First-principles data

r²SCAN run on YAg4Al2 (space group I4/mmm) finished: cell volume per atom = 18 A^3/atom
r²SCAN run on BiCuPdSe₃ (space group P2₁2₁2₁) finished: cell volume per atom = 23 A^3/atom; vs experiment: volume 22.66 Å³/atom (diffraction)
HSE run on half-Heusler ScPtSb finished: cell volume per atom = 21 A^3/atom
r²SCAN run on PrTc₄Si₂ (space group Cmmm) finished: cell volume per atom = 17 A^3/atom